Computed values

Within DFT (r2SCAN), Pt$_6$GeSi$_2$ (#174) (+2% strain applied along the [0001] axis) is found to have a calculated band gap of 0.00 eV.
Within rev-vdW-DF2, ordered SnS$_{1.5}$Se$_{0.5}$ (#156) is found to have a calculated band gap of 0.00 eV.
strontium selenide (#225) (cell parameters taken from SrS) was studied in PBE0@PBE, where its calculated band gap equals 3.58 eV. When unstrained SrSe (NaCl structure, Fm-3m) is measured, the band gap is 3.81 eV (2 K, indirect, X-Gamma).
BiSbO3 (R-3) was studied in HSE06@PBE, where its calculated band gap equals 3.27 eV.
Within optB88-vdW, SnSiS$_2$Se$_2$ (#5) (+1.5% biaxial strain parallel to (001)) is found to have a calculated band gap of 1.61 eV.
Within HSEsol, Al$_2$NP (#156) (at 3 GPa) is found to have a calculated band gap of 0.20 eV.
Hf$_3$CdO$_4$H$_6$ (#225) (at 12 GPa) was studied in DFT (LDA), where its calculated band gap equals 2.03 eV.
Within hybrid DFT (HSE06), Al5PAs4 (I-4m2) (on the lattice of Ga5PAs4) is found to have a calculated band gap of 2.17 eV.
Within DFT (r2SCAN), KNa3Ga6 (I4mm) (at 3 GPa) (remark: doubtful: the gap is so narrow that the bands may be crossed or inverted) is found to have a calculated band gap of 0.04 eV.
Within DFT (PBEsol), Ni$_4$YNaSi$_2$ (#187) is found to have a calculated band gap of 0.00 eV.
GeSi$_2$N$_4$ (#11) ((001) in-plane biaxial strain of +2%, no out-of-plane cell relaxation) was studied in HSE06@PBE, where its calculated band gap equals 4.99 eV.
In$_3$Ca$_2$As$_3$ (#99) was studied in DFT (PBE), where its calculated band gap equals 0.00 eV.
Within DFT (LDA), PbSiC$_2$ (#156) (cell parameters taken from SnSiC$_2$) is found to have a calculated band gap of 0.95 eV.
TaBiBa$_2$O$_6$ (#25) (+3% uniaxial deformation along [001], cell otherwise fixed) was studied in GLLB-SC, where its calculated band gap equals 3.66 eV. As measured, TaBiBa2O6 (R-3) has a band gap of 3.2 eV (film, 40 nm, optical absorption).
ZrTiBa$_2$O$_6$ (#123) was studied in DFT (PBE), where its calculated band gap equals 1.76 eV. In experiments on ZrTiBa2O6 (alloy, Pm-3m), the band gap is 3.3 eV (diffuse reflectance).
Within SCAN, AuHf$_2$ (#139) is found to have a calculated band gap of 0.00 eV.
Within DFT (PBEsol), BiCaBa (#139) is found to have a calculated band gap of 0.00 eV.
ZrPbCa$_2$O$_6$ (#225) was studied in DFT (PBEsol) (remark: doubtful), where its calculated band gap equals 2.97 eV.
Within DFT (PBE), ordered In$_{0.5}$Ga$_{1.5}$O$_3$ (#8) is found to have a calculated band gap of 1.75 eV. Experimentally, In0.5Ga1.5O3 (alloy, monoclinic beta-Ga2O3 type (dominant), C2/m) has a band gap of 4.55 eV (film).
Cd$_4$SSe$_2$Te (#156) (-1.5% biaxial strain parallel to (0001)) was studied in PW91, where its calculated band gap equals 0.00 eV.
PbSn (R-3m) (+3% biaxial strain in the (10-10) plane) was studied in PW91, where its calculated band gap equals 0.00 eV.
TiSi$_6$C$_7$ (#160) (-0.75% strain applied along the [0001] axis) was studied in rSCAN, where its calculated band gap equals 1.19 eV.
Within HSE06@PBE, Zn$_2$SnMgO$_4$ (#111) (+0.8% strain applied along the [001] axis) (remark: doubtful: the step to a band edge, which was taken from another method's bands, may not hold here) is found to have a calculated band gap of 1.48 eV.
ReZrSe$_3$Te (#156) (at 6 GPa) was studied in vdW-DF, where its calculated band gap equals 0.00 eV.
Within PBE0@PBE, Ge$_3$Sb$_2$S$_3$Te$_3$ (#8) ((100) in-plane biaxial strain of +1.5%, no out-of-plane cell relaxation) is found to have a calculated band gap of 1.30 eV.
An atomically thin sheet of Sn$_3$PbO$_4$ was studied in HSE06@PBE, where its calculated band gap equals 3.36 eV.
An atomically thin sheet of tungsten disulphide was studied in hybrid DFT (HSE06), where its calculated band gap equals 2.28 eV.
zinc-blende indium(III) antimonide (#216) (+1.6% strain applied along the [111] axis) was studied in DFT (r2SCAN) (remark: doubtful: so small a gap may close between the k-points), where its calculated band gap equals 0.02 eV. Experimentally, unstrained InSb (ZnS type, F-43m) has a band gap of 0.17 eV (298 K).
Within DFT (LDA), ordered PdSe$_{1.5}$S$_{0.5}$ (#4) (+0.5% strain applied along the [010] axis) is found to have a calculated band gap of 0.00 eV.
Al$_2$LuLaO$_6$ (#121) (at 3 GPa) was studied in HSE06@PBE, where its calculated band gap equals 5.65 eV.
Heusler InNi$_2$Ti (-0.75% biaxial strain parallel to (001)) was studied in DFT (PBEsol), where its calculated band gap equals 0.00 eV.
Within AM05, In$_6$PAs$_5$ (#8) (-4.5% biaxial strain parallel to (100)) is found to have a calculated band gap of 0.00 eV.